CaLa2Ga3 (P4/mmm, no. 123), under uniaxial strain of -2.4% in the [001] direction | PBEsol | volume per atom 24.8 Å3/atom
BeCdSe2 (Cm, no. 8), pressure: 1 GPa | r2SCAN | volume per atom 22.0 Å3/atom
MgLi2SnSe4 (I-4, no. 82) | r2SCAN | volume per atom 25.8 Å3/atom
ordered K0.5Li0.5CuBr2 (I222, no. 23), under uniaxial strain of -0.5% in the [010] direction | HSE06 | volume per atom 29.4 Å3/atom
Y2HfTi3Ir4 (C222), +1.6% uniaxial strain along [100] | OFR2 | volume per atom 19.6 Å3/atom
Cd7S5SeTe (R3m, no. 160) | MACE-MPA-0 (machine-learned potential) | volume per atom 22.3 Å3/atom
K2CaMgAs2 (P-4m2) | r2SCAN | volume per atom 29.8 Å3/atom
chalcopyrite CdGeAs2 (I-42d) | LDA | volume per atom 24.5 Å3/atom
CdO (P3m1) | r2SCAN | volume per atom 16.3 Å3/atom; vs experiment: CdO (Fm-3m): volume = 12.94 Å³/atom (diffraction)
indium (In) (I4/mmm, no. 139) | r2SCAN | volume per atom 26.3 Å3/atom; vs experiment: volume = 25.49 Å³/atom (diffraction)
Sc3Ni2Zn (P4/mmm, no. 123), -1.2% (100) biaxial strain | BLYP | volume per atom 16.9 Å3/atom
Lu3TeS2 (P-3m1, no. 164) | r2SCAN+SOC | volume per atom 21.7 Å3/atom
Bi2VSbO8 (I-4, no. 82), pressure: 20 GPa | r2SCAN | volume per atom 11.8 Å3/atom
CaC2-type strontium carbide, +2.4% (110) biaxial strain | PBEsol | volume per atom 19.2 Å3/atom; vs experiment: unstrained SrC2 (I4/mmm): volume = 19.09 Å³/atom (diffraction)
SrAl2TiO6 (R-3, no. 148) | PBEsol | volume per atom 12.5 Å3/atom
WPd3 (I4/mmm) | PET-OMAD-S (machine-learned potential) | volume per atom 14.5 Å3/atom
CaCuF6 (R-3, no. 148), -1.6% (0001) biaxial strain | PBEsol | volume per atom 12.9 Å3/atom
Sn6SiO8 (F-43m, no. 216), pressure: 7.5 GPa | r2SCAN | volume per atom 16.3 Å3/atom; vs experiment: Sn6SiO8 (P63mc) at ambient pressure: volume = 18.77 Å³/atom (diffraction)
YTlPbI6 (P312, no. 149) | r2SCAN+SOC | volume per atom 46.6 Å3/atom
KRb3Ge2As4 (Cm) | PET-MAD-S 1.6 (machine-learned potential) | volume per atom 33.2 Å3/atom
Cd2Zn3S2Te3 (R3m), +2.4% biaxial strain in the (0001) plane | PBEsol | volume per atom 27.4 Å3/atom
CrRh4CuGa2 (P4/mmm, no. 123), pressure: 7.5 GPa | PET-OMat-S (machine-learned potential) | volume per atom 13.1 Å3/atom
La2Y2BiSb (Imma, no. 74) | GAM | volume per atom 33.3 Å3/atom
PdZnF6 (R-3, no. 148) | PBEsol | volume per atom 12.3 Å3/atom; vs experiment: volume = 12.10 Å³/atom (diffraction)